Calculated properties

When CdCu2SSeSnTe2 (space group #8) is calculated with PET-OMat-S (machine-learned potential), the isotropic aggregate VS is 1.858 km s⁻¹ and the elastic-constant Debye temperature TD is 206.5 K. When Fe3Zn (space group #123) is calculated with MACE-MPA-0 (machine-learned potential) (remark: without LO-TO splitting), the ω_max(Γ) is 223 1/cm. We ran r2SCAN+rVV10 on Ca2SnGeCl8 (space group P-1) (remark: doubtful) and found that its hole conductivity effective mass (directional harmonic mean) is 1.289 m0. We ran HSE06 on Ge4Si3Sn (space group #156) (remark: doubtful: it includes the strain energy of another functional's geometry) and found that its formation energy is 0.08 eV/atom. When AuO2Rh (space group #166) is calculated with PBEsol+DMFT, the largest long-lived d-shell local moment in the paramagnetic state is 0.000 Bohr magnetons and the largest instantaneous d-electron local moment is 1.010 Bohr magnetons. We ran LDA on CoSiTi (space group #129) (at 5 gigapascals) (remark: without LO-TO splitting) and found that its ω_max(Γ) is 453 1/cm. When Cl2HK3 (space group #164) (+0.75% [11-20] uniaxial strain) is calculated with r2SCAN, the static dielectric constant is 5.7. We ran r2SCAN on LaNiGe2Si (space group I4mm) and found that its bulk resistivity × MFP, c direction is 46.77 10⁻¹⁶ Ω m². When Ga2STe2 (space group #109) is calculated with PBEsol (remark: doubtful), the relative permittivity εr (electronic contribution, averaged over directions) is 7.555 and the directionally averaged long-wavelength refractive index is 2.749. We ran PBEsol on In2SSiTe2 (space group #42) and found that its DOS near EF (about ±0.4 eV) is 0.438 states/eV per atom and its maximum zone-centre vibrational frequency of the computational cell is 359.9 1/cm. When BiGa2Nb4Rh4Sb (space group #82) is calculated with HSE06, the mean atomic volume is 18.6 Å³ per atom. We ran HSE06 on Rb2MnGeS4 (space group I-42m) and found that its formation energy is -1.04 eV/atom. We ran LC-ωPBE on Al4As3P (space group #160) (at 2 gigapascals) and found that its calculated band gap is 6.89 eV. We ran B3LYP on Ag2GeIn2O6 (space group #12) and found that its shear modulus (VRH average) is 33.19 GPa, its VRH Young's modulus is 89.26 GPa, its Voigt-Reuss-Hill Poisson ratio ν_VRH is 0.345, its longitudinal wave velocity of the polycrystalline aggregate is 4.799 km s⁻¹, its isotropic aggregate VS is 2.336 km s⁻¹ and its elastic-constant Debye temperature TD is 315.1 K. When MgZn2O3 (space group I-4m2) (-2.25% biaxial strain in the (110) plane) is calculated with r2SCAN, the perpendicular strain ε⊥ along the (110) normal is 3.220 %. When Ga2Al4P3As3 (space group Pmm2) is calculated with TASK, the hole conductivity effective mass (directional harmonic mean) is 0.331 m0. We ran SOGGA on TaTiSi (space group Fmmm) and found that its DOS near EF (about ±0.2 eV) is 0.638 states/eV per atom. When CsCuTe (space group P63/mmc) is calculated with r2SCAN, the theoretical density is 5.323 g/cm³, the mean distance to the closest neighbouring atom is 3.023 Å, the length of lattice vector a is 4.487 Å, the lattice constant c is 11.60 Å and the mean Cs-site bond distance (CN = 12) is 3.888 Å. We ran r2SCAN+SOC on As2Ga2In2PSb (space group #6) and found that its mean atomic volume is 26.3 Å³ per atom. We ran r2SCAN on GaMnV (space group #107) (-1.5% [001] uniaxial strain) and found that its DOS near EF (about ±0.2 eV) is 0.967 states/eV per atom, its mean carrier speed at the Fermi energy is 2.373 10⁵ m/s, its strain energy per atom is 1.767 meV atom⁻¹ and its tension-positive uniaxial stress is -3.010 GPa. We ran PET-OMat-S (machine-learned potential) on AlGaN2 (space group #31) and found that its formation energy is -0.99 eV/atom. We ran HSE06 on GaH4InNa2 (space group #38) (+2.4% [001] uniaxial strain) and found that its lowest Γ-point phonon frequency excluding acoustic modes (imaginary reported as negative) is -38.68 1/cm. When CsHgInCl6 (space group P312) is calculated with PBEsol, the shear modulus (VRH average) is 4.97 GPa, the VRH Young's modulus is 13.50 GPa, the single-crystal elastic constant C11 is 28.62 GPa, the single-crystal elastic constant C12 is 17.23 GPa and the single-crystal elastic constant C13 is 10.93 GPa. We ran PBEsol on CuNiTe (space group #216) and found that its DOS near EF (about ±0.2 eV) is 0.505 states/eV per atom, its mean carrier speed at the Fermi energy is 6.089 10⁵ m/s, its shear modulus (VRH average) is 22.66 GPa, its VRH Young's modulus is 63.95 GPa, its single-crystal elastic constant C11 is 141.2 GPa and its single-crystal elastic constant C12 is 108.7 GPa. We ran optB86b-vdW on Co3Ga (space group #225) (remark: doubtful: the run may have ended in a false, metastable or unconverged electronic or spin state) and found that its DOS near EF (about ±0.2 eV) is 2.865 states/eV per atom, its mean carrier speed at the Fermi energy is 0.931 10⁵ m/s, its spin polarization near the Fermi level is -16.21 % and its largest atomic spin magnetic moment is 0.742 Bohr magnetons. We ran PBEsol on Mg3ZnO2S2 (space group C2) (remark: doubtful) and found that its hole conductivity effective mass (directional harmonic mean) is 4.182 m0. We ran PBEsol on TlInZnSiTe4 (space group I222) (+0.5% uniaxial strain along [100]) and found that its calculated band gap is 0.00 eV. When A15 Nb3Rh is calculated with r2SCAN, the length of lattice vector a is 5.146 Å, the theoretical density is 9.300 g/cm³, the mean distance to the closest neighbouring atom is 2.649 Å and the mean interatomic distance between rhodium and its 12 nearest neighbouring atoms is 2.877 Å. When Nb3Rh (Pm-3n) is measured, a = 5.132 Å. We ran vdW-DF3-opt2 on SSeTe2Zr2 (space group #156) and found that its B0 is 30 GPa. We ran r2SCAN on Pd4ZnCuAl2 (space group Cmmm) and found that its mean interatomic distance between zinc and its 12 nearest neighbouring atoms is 2.709 Å. When CdMg2S5Zn2 (space group #8) is calculated with r2SCAN, the conduction-band effective mass is 0.23 m0. When FeNi2RuY4 (space group #139) ((110) biaxial strain, ε = -1.5%) is calculated with r2SCAN, the length of lattice vector a is 4.776 Å, the lattice constant c is 13.11 Å, the theoretical density is 6.999 g/cm³, the mean distance to the closest neighbouring atom is 2.889 Å, the d_min(Fe–first shell) is 2.888 Å and the maximum first-shell bond length around iron is 2.888 Å.